Simulation summary

gallium monosulfide, sheet by rev-vdW-DF2 (remark: doubtful) -> harmonic mean of the directional hole effective masses 3.827 mₑ
ScCoO3 in R-3c by PET-OMat-S (machine-learned potential) -> average volume per atom 9.7 Å³/atom
shandite-type Co$_{3}$Sn$_{2}$S$_{2}$ by PBE+rVV10L+U -> calculated E$_{g}$ 0.00 eV [measured: band gap 0 eV (a metal, no gap)]
rhombohedral ordered InP$_{0.25}$As$_{0.75}$ in R3m, +4.5% biaxial strain in the (0001) plane by DFT-PBEsol -> average volume per atom 29.3 Å³/atom
Ta2CrC3 in Immm by MACE-MPA-0 (machine-learned potential) -> polycrystalline shear modulus in the Voigt-Reuss-Hill approximation 149.7 GPa, isotropic Young's modulus in the Voigt–Reuss–Hill (VRH) scheme 386.6 GPa, Voigt-Reuss-Hill Poisson ratio ν$_{VRH}$ 0.291, longitudinal wave speed c$_{L}$ in a polycrystal 6.502 km s⁻¹, isotropic aggregate V$_{S}$ 3.530 km s⁻¹, Debye temperature from elastic wave velocities 537.8 K
cubic Sn$_{5}$C$_{3}$ in P-43m by BLYP -> ΔE$_{f}$ 0.97 eV per atom
tetragonal LaYAl$_{2}$O$_{6}$ in P4/mmm by DFT-PBEsol -> unit-cell edge length a 3.725 Å, unit-cell edge length c 7.446 Å, ρ 6.071 g/cm^3, nearest-neighbor distance averaged over all atoms 2.006 Å
Ni in Fm-3m by revPBE -> Debye temperature from elastic wave velocities 473.1 K [measured: Debye temperature 450 K (calorimetric, low-temperature limit)]
orthorhombic Si$_{2}$CSn in Pmm2 by PET-OMat-S (machine-learned potential) -> bulk modulus B$_{0}$ 90 GPa
monoclinic ordered W$_{0.75}$Mo$_{0.25}$Ge$_{0.25}$Si$_{1.75}$ in Cm, +2.4% biaxial strain in the (001) plane by PET-MAD-S 1.6 (machine-learned potential) -> average volume per atom 14.0 Å³/atom
orthorhombic Hf$_{2}$ZrC$_{3}$ in Cmmm by rev-vdW-DF2 -> DOS within ~0.4 eV of E$_{F}$ 0.138 states/eV per atom
MnFeAs2O6 in Cm, +1% biaxial strain in the (001) plane, other dimensions held by DFT-PBE -> total magnetic moment per atom 0.84 Bohr magnetons per atom